With PBE, we obtain for Mg2CdPb intermetallic (space group Pmm2, orthorhombic) ((100) in-plane biaxial strain of -2%) a V/N of 24 A^3/atom.
Calculations on the zirconium silicide Zr2Si (space group I4/mcm, tetragonal) ((001) in-plane biaxial strain of +1.5%) with PBEsol yield a length of lattice vector a of 6.658 Å, a c-axis lattice parameter of 5.215 Å, a ρ_calc of 6.049 g/cm^3, an average nearest-neighbor distance of 2.754 Å, a min. Zr–1NN distance of 2.827 Å and a maximum distance from Zr to its first-shell neighbors of 3.548 Å. In experiments on unstrained Zr2Si (C16 tetragonal, I4/mcm), the density is 5.96 g/cm³. In experiments on unstrained Zr2Si (CuAl2 type (C16), I4/mcm), a = 6.612, c = 5.294 Å (X-ray diffraction).
Calculations on the lutetium chromium germanide LuCr6Ge6 (space group P6/mmm, hexagonal) with PBE yield a ΔEf of -0.2 eV atom⁻¹.
With RPBE, we obtain for antifluorite Na2S (space group Fm-3m, cubic) ((001) in-plane biaxial strain of -1.6%) a minimum optical phonon frequency ω_min at the Γ point (imaginary modes negative) of 188.6 cm-1.
Calculations on In2Ga3Sb3N8 (space group Pm) with WC yield a calculated energy gap of 0.0 eV.
Calculations on InB5N6 (space group P-62m) (at 6 GPa) with rev-vdW-DF2 yield a me* of 0.28 m0.
With GFN1-xTB (tight binding), we obtain for Bi2Te2Se (space group R-3m, rhombohedral) ((0001) in-plane biaxial strain of -3%) an E_strained − E_unstrained of 8.266 meV per atom and a mean in-plane stress σ∥ (positive = tensile) of -1.564 GPa.
With r2SCAN, we obtain for Ba3Sn2TiO9 (space group P4/mmm) (+1.6% biaxial strain in the (100) plane) a me* of 0.26 m0.
With PBEsol, we obtain for the potassium lithium tantalum oxide KLiTa2O6 (space group R32, rhombohedral) a ΔEf of -2.7 eV atom⁻¹.
With SCAN, we obtain for the bismuth sulfide BiS2 (space group C2/m, monoclinic) (uniaxial strain ε = -1.6% along [100]) a harmonic mean of the directional hole effective masses of 0.309 m0.
With HSE06, we obtain for the indium chromium bromide InCrBr3 (space group P21/c, monoclinic) a largest on-site spin moment of 3.727 Bohr magnetons.
Calculations on Y2GeSiO7 (space group Cm, monoclinic) with revPBE (remark: doubtful: it includes the strain energy of another functional's geometry) yield a ΔEf of -2.7 eV atom⁻¹.
Calculations on Al2NP (space group R3m, rhombohedral) (uniaxial strain ε = +0.5% along [11-20]) with PBE+D3(BJ) yield a c-axis lattice parameter of 17.35 Å, a ρ_calc of 2.761 g/cm^3, an average nearest-neighbor distance of 2.023 Å, a min. Al–1NN distance of 1.899 Å, a maximum distance from Al to its first-shell neighbors of 2.058 Å and a ⟨ε⊥⟩ of -0.153 %.
Calculations on KNaTaNbO6 (space group Pmmm) (-0.8% biaxial strain in the (100) plane) with PBEsol (remark: doubtful) yield a harmonic mean of the directional hole effective masses of 1.508 m0.
With PBE+U, we obtain for Cd2VPO7 (space group P21, monoclinic) a magnetic moment of 0.0 μ_B/atom.
With PBE, we obtain for FeCoGeSi (space group P21, monoclinic) ((001) in-plane biaxial strain of +1%) a maximum distance from Si to its first-shell neighbors of 2.877 Å and an out-of-plane strain ε⊥ for the (001) orientation of -0.814 %.
With CHGNet 0.3.0 (machine-learned potential), we obtain for Ti2CN (space group R-3m) (-3% biaxial strain in the (0001) plane, other dimensions held) an E_strained − E_unstrained of 33.43 meV per atom and a mean in-plane stress σ∥ (positive = tensile) of -20.12 GPa.
Calculations on galena (PbS) (space group Fm-3m) (-1% biaxial strain in the (001) plane) with LDA (remark: without LO-TO splitting) yield a maximum zone-center phonon frequency (no LO-TO splitting) of 80 cm-1. In experiments on unstrained PbS (Fm-3m), the highest zone-centre phonon is 65 cm⁻¹ (at 300 K).
With MACE-MPA-0 (machine-learned potential), we obtain for Ca2CuAsO4 (space group P4/mmm, tetragonal) a V/N of 13 A^3/atom.
With PBE0@PBE, we obtain for the tungsten molybdenum oxide W2MoO9 (space group Cmmm, orthorhombic) ((001) in-plane biaxial strain of +3.6%) a calculated lowest direct bandgap of 2.858 eV.
With PET-OMAD-S (machine-learned potential), we obtain for the tin cadmium telluride SnCd2Te3 (space group I4/mmm, tetragonal) a V/N of 28 A^3/atom.
Calculations on ordered Sn0.75Ge0.25O2 (space group Pmmm, orthorhombic) with PBE yield a V/N of 12 A^3/atom.
Calculations on the copper aluminum sulfide CuAlS2 (space group I-42d, tetragonal) (constrained to the CuAlSe2 lattice) with PBE yield a calculated lowest direct bandgap of 0.825 eV. Experiment gives unstrained CuAlS2 (chalcopyrite, I-42d) a band gap of 3.46 eV.
With LDA, we obtain for MoCo2 intermetallic (space group Fd-3m, cubic) (uniaxial strain ε = +1.5% along [001]) (remark: doubtful) a V/N of 11 A^3/atom.
With r2SCAN, we obtain for the titanium molybdenum nitride TiMoN2 (space group P-6m2, hexagonal) (P = 4 GPa) a length of lattice vector a of 2.865 Å, a c-axis lattice parameter of 5.396 Å, a ρ_calc of 7.436 g/cm^3 and an average nearest-neighbor distance of 2.130 Å.
With r2SCAN, we obtain for the manganese tin oxide MnSnO3 (space group R3c, rhombohedral) (remark: not the ground state) a largest on-site spin moment of 4.519 Bohr magnetons.
With GFN1-xTB (tight binding), we obtain for the titanium oxide TiO2 (space group Fd-3m, cubic) ((001) in-plane biaxial strain of +2.4%) a V/N of 21 A^3/atom. Experimentally, unstrained TiO2 (P42/mnm) has a volume of 10.41 Å³/atom (diffraction).
With PBE, we obtain for ordered Si0.875Ge0.125 (space group P-43m, cubic) a me* of 0.29 m0.
Calculations on GeSi2O6 (space group C222, orthorhombic) with HSE06@PBE yield a calculated energy gap of 6.4 eV.
With RPBE, we obtain for the vanadium zirconium titanium nitride VZrTiN3 (space group P3m1, trigonal) (shear strain of +4.5% between the [11-20] and [0001] directions) an average DOS within approximately ±0.2 eV of the Fermi level of 0.508 states/eV per atom.
With GFN1-xTB (tight binding), we obtain for ordered Si0.5Ge0.25Sn0.25 (space group P3m1, trigonal) (uniaxial strain ε = -1.5% along [11-20]) an E_strained − E_unstrained of 1.577 meV per atom and an axial stress under uniaxial loading (tensile positive) of -1.254 GPa.
With PET-OMat-S (machine-learned potential), we obtain for the scandium zinc germanide ScZnGe (space group P-62m, hexagonal) a C44 of 50.43 GPa, a polycrystalline Poisson's ratio ν (Hill average) of 0.311, a polycrystalline longitudinal sound velocity of 4.850 km/s, a transverse elastic wave velocity in the polycrystal of 2.538 km/s and a Debye temperature derived from elastic moduli of 323.7 K.